At the SevenNet-0 (machine-learned potential) level, orthorhombic ordered Ge0.5Si0.5O2 (Cmmm, no. 65) shows a volume of 8.9 Å3/atom. According to LDA, hcp Ag (P6_3/mmc, no. 194) (-1% uniaxial strain parallel to [0001]) (remark: without LO-TO splitting) has a highest optical phonon frequency at Γ of 194 cm-1. According to WC, orthorhombic ordered Mg0.5Zn0.5Se0.5Te0.5 (Pmm2, no. 25) has a min. optical phonon freq. at Γ (imag. as negative) of 49.91 cm-1. As measured, unstrained MnNi (P4/mmm) has a volume of 11.89 Å³/atom (diffraction). At the MEAM (force field) level, MnNi (Amm2) (+2% uniaxial strain along [010]) shows a volume of 11.8 Å3/atom. According to LDA, rhombohedral ordered Mg0.5Zn0.5O (R-3m, no. 166) (+2.4% uniaxial strain parallel to [0001]) has a direction-averaged hole mass m_h (harmonic mean) of 1.065 mₑ. According to PBEsol, tetragonal RuCoIrSi6 (I4mm, no. 107) has a DOS at E_F of 0.436 states/eV per atom. At the TPSS level, tetragonal ordered Sn0.5Ge0.5Pb7 (P-4m2, no. 115) (remark: doubtful: it includes the strain energy of another functional's geometry) shows a heat of formation of 0.36 eV per atom. According to PBEsol, tetragonal NaLaTi2O6 (I-42m, no. 121) (-1.5% uniaxial strain parallel to [001]) has a volume of 11.3 Å3/atom.